- Cd8Ni3Ir3 (space group C2/m): PBE cell parameter a 9.458 Å, b-axis lattice constant 4.341 Å, c lattice constant 12.80 Å, mass density 11.01 g/cm³, mean nearest-neighbour distance 2.669 Å, angle between the a and c axes of the conventional cell 108.5 degrees
- SiO2 (space group C2221), -4.5% biaxial strain in the (100) plane: r2SCAN strain energy 20.50 meV atom⁻¹, average of the two in-plane principal stresses (tension taken as positive) -4.849 GPa
- AlScN2 (space group I41/amd): PET-OMat-S (machine-learned potential) E − E(R-3m) 40.64 meV atom⁻¹
- titanium mononitride, under uniaxial strain of +1% in the [001] direction: LDA cell volume per atom 9.2 A^3/atom [experimental value: unstrained TiN (Fm-3m): volume = 9.49 Å³/atom (diffraction)]